First-principles data

With r2SCAN meta-GGA, we obtain for Pb4MgTi2WO12 (Pmm2, #25) a V/N of 12.8 Å^3/atom.

With r2SCAN meta-GGA, we obtain for LaNi2 (P6/mmm) a V/N of 19.1 Å^3/atom. Experimentally, LaNi2 (Fd-3m) has a volume of 16.56 Å³/atom (diffraction).

With r2SCAN meta-GGA, we obtain for AcRh2Ge (Cmcm) a V/N of 20.6 Å^3/atom.

With r2SCAN meta-GGA, we obtain for LiMgHf2B5 (R3m, #160) a V/N of 11.7 Å^3/atom.

Calculations on Mn3FeOs4 (P4/mmm) with r2SCAN meta-GGA yield a V/N of 13.2 Å^3/atom.

Calculations on Sc2Zr5S13 (P-1) with r2SCAN+rVV10 yield a V/N of 23.0 Å^3/atom.

With r2SCAN meta-GGA, we obtain for TiSn4Ge3O12 (I-42d) a V/N of 16.3 Å^3/atom.

Calculations on Sr4Ta4O13(O2) (Cm, #8) with r2SCAN+rVV10 yield a V/N of 13.4 Å^3/atom.